Calculated properties

When ordered WS1.25Se0.75 (space group Cm) (Cm ordered phase, 35% dissimilar pairs) is calculated with PBE+D3(BJ), the volume is 18 Å³ per atom.
When TaGe2 (space group P6222) is calculated with GGA-PBE, the volume is 16 Å³ per atom. As measured, it has a volume of 15.79 Å³/atom (diffraction).
We ran GGA-PBE on ordered Hg0.5Zn0.5S0.875Se0.125 (space group P3m1) (-1.5% [0001] uniaxial strain) and found that its volume is 24 Å³ per atom.
We ran GFN1-xTB (tight binding) on BAs (space group P63/mmc) (at 3 GPa) and found that its volume is 16 Å³ per atom. Experiment gives BAs (F-43m) at ambient pressure a volume of 13.63 Å³/atom (diffraction).
When Cr2O3 (space group R-3c) is calculated with CHGNet 0.3.0 (machine-learned potential), the volume is 10 Å³ per atom. Measurements on it find a volume of 9.64 Å³/atom (diffraction).
When intermetallic Co2AgCu (space group P-6m2) is calculated with LDA, the volume is 12 Å³ per atom.
We ran Buckingham (force field) on TiO2(B) (-0.75% [010] uniaxial strain) and found that its volume is 12 Å³ per atom. Experimentally, unstrained TiO2 (P42/mnm) has a volume of 10.41 Å³/atom (diffraction).
When Li12 Mn4 O11 S1 (space group Amm2) is calculated with r2SCAN+rVV10 (remark: not the ground state), the volume is 10 Å³ per atom.
When the tantalum platinum selenide TaPtSe4 (space group P2/m) is calculated with LDA, the volume is 21 Å³ per atom.
We ran r²SCAN on ordered Ba0.5Sr0.5Hf0.5Zr0.5O3 (space group Pmmm) and found that its volume is 14 Å³ per atom.
When WMoN2 (space group Pmm2) is calculated with GGA-PBEsol, the volume is 10 Å³ per atom.
When the hafnium molybdenum nitride Hf3MoN2 (space group Amm2) (+2.4% [001] uniaxial strain) is calculated with PET-OMat-S (machine-learned potential), the volume is 15 Å³ per atom.
We ran MACE-MPA-0 (machine-learned potential) on the lanthanum manganese silicide LaMn2Si2 (space group I4/mmm) (+3% [110] uniaxial strain) and found that its volume is 18 Å³ per atom. In the lab, unstrained LaMn2Si2 (I4/mmm) shows a volume of 18.03 Å³/atom (diffraction).
When the strontium hafnium tin oxide Sr2HfSnO6 (space group P4/mmm) is calculated with GGA-PBEsol, the volume is 14 Å³ per atom.
We ran GGA-PBEsol on MnFeCoNi9 (space group Amm2) and found that its volume is 11 Å³ per atom.
We ran SevenNet-0 (machine-learned potential) on the magnesium tin oxide MgSnO3 (space group R32) and found that its volume is 12 Å³ per atom.
We ran SCAN on the potassium lead selenide K2Pb2Se5 (space group C2/c) and found that its volume is 30 Å³ per atom.
When the lithium copper oxide LiCuO2 (space group C2/m) is calculated with PET-OMAD-S+D3(BJ) (machine-learned potential), the volume is 9 Å³ per atom.
When L10 AuAg (space group P4/mmm) (-1.5% uniaxial strain along [100]) is calculated with GGA-PBE, the volume is 18 Å³ per atom.
We ran GFN1-xTB (tight binding) on the gallium aluminum phosphide GaAl2P3 (space group P3m1) and found that its volume is 22 Å³ per atom.
We ran PET-OMat-S (machine-learned potential) on ordered FeAs0.5Sb0.5 (space group Amm2) ((001)-plane biaxial strain: +2%) and found that its volume is 16 Å³ per atom.
When CoMoGe2 (space group P21) (+2% uniaxial strain along [010]) is calculated with GGA-PBEsol, the volume is 14 Å³ per atom.
We ran GGA-PBEsol on W2MoO9 (space group Cmmm) (-4.5% biaxial strain in the (010) plane) and found that its volume is 14 Å³ per atom.
When La1 O7 Sc1 Si2 (space group C2) ((001)-plane biaxial strain: -1%) is calculated with PET-MAD-S 1.6 (machine-learned potential), the volume is 13 Å³ per atom.